r2SCAN+rVV10 predicts that K2NiO3 in Cmcm has an average volume per atom of 17.2 Å3/atom.
HSE06+D3 predicts that HfSe3 in P21/m has an average volume per atom of 22.2 Å3/atom.
r²SCAN gives CoGeN2 in Pna21 an average volume per atom of 11.2 Å3/atom.
r²SCAN predicts that ordered K<sub>0.5</sub>Na<sub>2.5</sub>NbO<sub>4</sub> in P1 has an average volume per atom of 16.6 Å3/atom.
r²SCAN gives RbOH·H2O in Cmc21 an average volume per atom of 11.5 Å3/atom.
r²SCAN predicts that PaBr4 in I41/amd has an average volume per atom of 32.2 Å3/atom. In the lab, PaBr4 (I41/amd) shows a volume of 30.98 Å³/atom (diffraction).
r2SCAN+rVV10 predicts that Ca<sub>4</sub>Pb<sub>3</sub>Te<sub>2</sub>I<sub>10</sub> in P-3m1 has an average volume per atom of 39.5 Å3/atom.
r2SCAN+U gives Cs<sub>3</sub>NiO<sub>2</sub>(O<sub>2</sub>)<sub>2</sub> in P-1 an average volume per atom of 22.7 Å3/atom.
r²SCAN gives CoNb<sub>3</sub>S<sub>6</sub> in P6<sub>3</sub>22 an average volume per atom of 17.5 Å3/atom.
r²SCAN predicts that Ti3Bi in Cmcm (no spin) has an average volume per atom of 18.5 Å3/atom.
r2SCAN+rVV10 gives Eu(OCN)<sub>2</sub> in Fdd2 an average volume per atom of 13.8 Å3/atom.
GGA-PBE predicts that AgLa<sub>2</sub>FeO<sub>6</sub> in P2<sub>1</sub>/c has an average volume per atom of 13.3 Å3/atom.
GGA-PBE gives Cs<sub>2</sub>Hf<sub>2</sub>O<sub>5</sub> in Fddd an average volume per atom of 21.7 Å3/atom.
r2SCAN+U gives Ac<sub>2</sub>FeAlO<sub>6</sub> in Cmmm an average volume per atom of 12.1 Å3/atom.
GGA-PBE predicts that GeO2 in I-4 has an average volume per atom of 24.4 Å3/atom. As measured, GeO2 (P42/mnm) has a volume of 9.26 Å³/atom (diffraction).
r²SCAN predicts that ordered CaSn<sub>2.5</sub>Ge<sub>0.5</sub> in P4/mmm has an average volume per atom of 25.5 Å3/atom.
r²SCAN predicts that HfRe in Pm-3m has an average volume per atom of 17.4 Å3/atom.
r2SCAN+rVV10 predicts that simple hexagonal Sn has an average volume per atom of 27.0 Å3/atom. In the lab, Sn (I41/amd) shows a volume of 27.06 Å³/atom (298 K, diffraction).
r²SCAN gives LiCa2RhN2 in Pmmm an average volume per atom of 16.2 Å3/atom.
r²SCAN predicts that ZrPdH<sub>3</sub> in Cmcm has an average volume per atom of 9.1 Å3/atom.
r²SCAN gives Ta<sub>3</sub>Mn<sub>3</sub>BeSi<sub>2</sub> in P-62m an average volume per atom of 13.9 Å3/atom.
r²SCAN predicts that LiWS<sub>2</sub> in F-43m has an average volume per atom of 15.1 Å3/atom.
GGA-PBE gives AgInSe<sub>2</sub> in Pna2<sub>1</sub> an average volume per atom of 29.0 Å3/atom. Measurements on AgInSe2 (I-42d) find a volume of 27.00 Å³/atom (diffraction).
GGA-PBE gives Fe4CoIr3 in P4/mmm an average volume per atom of 13.1 Å3/atom.
r²SCAN predicts that Fe<sub>2</sub>GeS<sub>4</sub> in P-42m has an average volume per atom of 20.5 Å3/atom.
r2SCAN+rVV10 gives Li<sub>2</sub>CaI<sub>4</sub> in I-4 an average volume per atom of 38.7 Å3/atom.
GGA-PBE predicts that shortite Na<sub>2</sub>Ca<sub>2</sub>(CO<sub>3</sub>)<sub>3</sub> has an average volume per atom of 12.6 Å3/atom. Experiment gives it a volume of 12.26 Å³/atom (293 K, diffraction).
r2SCAN+rVV10 predicts that TiNi8Ga in P4/m has an average volume per atom of 11.0 Å3/atom.
HSEsol gives HgBrF in Pnma an average volume per atom of 24.8 Å3/atom.
r²SCAN gives BaAgSb in P6<sub>3</sub>/mmc an average volume per atom of 31.8 Å3/atom. In the lab, it shows a volume of 30.99 Å³/atom (diffraction).
HSE gives NaLi5(CO3)3 in Pm an average volume per atom of 9.8 Å3/atom.
r2SCAN+U gives AgTiF<sub>6</sub> in P-1 an average volume per atom of 13.9 Å3/atom. Experimentally, it has a volume of 14.10 Å³/atom (diffraction).